Computed values

BaCoN in Pnma
functional: r2SCAN
ΔH_f: -0.55 eV atom⁻¹

rock-salt LiBr in Fm-3m
functional: CAM-B3LYP
calculated band-gap energy E_g (CAM-B3LYP): 9.29 eV
lab value: band gap = 7.6 eV (rock salt, mostly low-temperature values)

tetragonal Ba3Gd2O7 in I4/mmm
functional: r2SCAN
remark: the magnetic order is undecided
highest magnetic moment on any atom: 6.61 μB
saturation magnetisation μ_0M_s: 0.65 T
magnitude of the spin polarization at the Fermi level: 100 %
energy of the lowest non-ferromagnetic order relative to the ferromagnetic state: 2 meV per magnetic atom

triclinic Ba2V2O7 in P-1
functional: r²SCAN+U
magnetization M: 0.00 μB per atom

cubic Li2RhGa in Fm-3m
functional: r2SCAN
ΔH_f: -0.28 eV atom⁻¹

tetragonal Zn2AsI in I-42d
functional: r2SCAN
magnetization M: 0.00 μB per atom

orthorhombic Pd4TlAs3 in Imm2
functional: r2SCAN
rigidity modulus: 28 GPa
elastic modulus (E): 76.6 GPa

Hg2BeTe3 in Imm2
functional: HSE06
calculated band-gap energy: 0.93 eV

KBaCoH6 in F-43m
functional: r2SCAN
calculated band-gap energy: 2.32 eV

tetragonal CoPdP in P4/nmm
functional: derived from the RPA on a second structure type (on r²SCAN's orbitals)
absolute RPA energy difference from the half-Heusler structure: 255 meV per atom

orthorhombic BaSm2NiO5 in Immm
functional: derived from the RPA on the spins' coupling (on r²SCAN+U's orbitals)
energy gain of the best antiparallel spin arrangement over parallel alignment in the random phase approximation: 54 meV per magnetic atom

hexagonal Li2O2
functional: r²SCAN+rVV10
rigidity modulus: 60 GPa
elastic modulus (E): 146 GPa

Pt2Te in P63/mmc
functional: r2SCAN
density ρ: 14.65 g/cm^3
signed distance to the hull of all other phases (positive above): 65 meV per atom
cohesive energy per atom: 4.73 eV atom⁻¹
N(E_F): 0.50 per eV per atom

cubic GdFe2 in Fd-3m
functional: PBEsol
ΔH_f: -0.07 eV atom⁻¹
lab value: formation enthalpy = -35 kJ/mol (at 298 K, by solution calorimetry)

rhombohedral BaRh12B6 in R-3m
functional: r2SCAN
density ρ: 9.80 g/cm^3
signed distance to the hull of all other phases (positive above): -2 meV per atom
cohesive energy per atom: 5.88 eV atom⁻¹
N(E_F): 0.78 per eV per atom

rhombohedral NaScTe2 in R-3m
functional: the RPA on a second structure type (on r²SCAN's orbitals)
RPA relative energy of the chalcopyrite phase: 268 meV per atom
unsigned energy difference vs. the chalcopyrite structure (RPA): 268 meV per atom

tetragonal AcBiSe in I4/mmm
functional: HSE06
calculated band-gap energy: 0.00 eV

orthorhombic Sc4TaN5 in Immm
functional: r²SCAN+DMFT at 600 K
magnetic-ion character at the poorer band edge in DMFT, set to 0 if gapless or if a wide band determines the gap: 0.00 %

BaMgO2 in P3121
functional: QSGW with the vertex
E_g (QSGW with vertex corrections): 6.49 eV
smallest direct gap in vertex-corrected quasiparticle self-consistent GW: 6.61 eV

LiCaFeN2 in C2/m, (010) surface
functional: r2SCAN
surface energy σ: 0.73 J/m²

cubic Cu3AsS4 in P-43m
functional: r2SCAN
magnetization M: 0.00 μB per atom

monoclinic C6O2F4 in P21/c
functional: r²SCAN+rVV10
bulk elastic modulus: 15 GPa

(311)-oriented cubic PoO2 surface in Fm-3m
functional: r2SCAN
surface energy σ: 0.55 J/m²

orthorhombic SrCaSi in Pnma
functional: derived from diffusion Monte Carlo on cohesion (with LDA's fixed nodes) and from the RPA on formation and cohesion (on r²SCAN's orbitals)
cohesive-energy deficit in the random-phase approximation (RPA): 0.20 eV atom⁻¹

(11-20)-oriented hexagonal LaTh2Si6 surface in P6/mmm
functional: r2SCAN
surface energy σ: 0.92 J/m²

tetragonal Au2GaBO4 in I-4
functional: HSE06
calculated band-gap energy: 0.42 eV

Mn2CoB2 in Cmmm, (041) surface
functional: r2SCAN
surface energy σ: 2.63 J/m²

tetragonal NbV2P in P42/n
functional: r2SCAN
volume: 14.0 Å³/atom

orthorhombic MgCo2Mn2O8 in Imm2, element: Co
functional: PBEsol+U+V
average U value from linear response theory: 8.61 eV
mean extended Hubbard parameter V for metal–ligand pairs (linear response): 1.18 eV
fraction of d character at the top of the valence band in PBEsol+U+V: 9 %

Th2Mn2Co15 in R-3m
functional: r²SCAN+DMFT at 600 K with a fixed double counting
magnetic-ion character at the poorer band edge in DMFT, set to 0 if gapless or if a wide band determines the gap: 0.00 %

(110)-oriented tetragonal Ca2Ga7Ge surface in P-4m2
functional: r2SCAN
work function φ: 3.80 eV

Sr2Ca2P2O in I4/mmm
functional: r2SCAN
ΔH_f: -1.71 eV atom⁻¹